Calculated properties

Formula & Space group & System & Functional & Result & observed \\
\hline
trigonal Ba$_{3}$Mg$_{4}$Sb$_{6}$Zn$_{2}$ & P31m & uniaxial strain ∥ [11-20]: -0.8% & DFT-HSE06 & computed direct band gap 1.235 eV; direction-averaged hole mass m$_{h}$ (harmonic mean) 0.217 m0; strain energy 0.427 meV per atom; axial stress under uniaxial loading (tensile positive) -0.526 GPa & - \\
C10H12N2 & P21/c & at 1 GPa & rVV10 & atomic volume 8.0 A^3/atom & C10H12N2 (P21/c) at ambient pressure: volume = 9.28 Å³/atom (298 K, diffraction) \\
monoclinic O$_{6}$ThTiZr & Cm & - & DFT-HSE06 & computed direct band gap 5.123 eV; direction-averaged hole mass m$_{h}$ (harmonic mean) 1.508 m0 & - \\
tetragonal BIn$_{4}$P$_{5}$ & I-4m2 & - & DFT-PBEsol & min. optical phonon freq. at Γ (imag. as negative) 42.56 1/cm & - \\
tetragonal BeTe$_{4}$Zn$_{3}$ & P-4m2 & - & SevenNet-0 (machine-learned potential) & atomic volume 27.8 A^3/atom & - \\
rhombohedral CrF$_{6}$Li$_{2}$Na & R-3 & - & PBEsol+DMFT & computed VBM–CBM gap 4.42 eV & - \\
Na8Mo2N4SO3 & P1 & at 2.5 GPa & DFT-r2SCAN & a-axis lattice constant 6.020 Å; b 6.014 Å; cell length c 8.602 Å; ρ$_{calc}$ 3.096 g/cc; mean distance to the closest neighbouring atom 2.063 Å; min. O–1NN distance 1.861 Å & - \\
orthorhombic Nb$_{3}$Ru & Cmcm & +3% biaxial strain in (001), no Poisson relaxation & DFT-r2SCAN & computed VBM–CBM gap 0.00 eV & - \\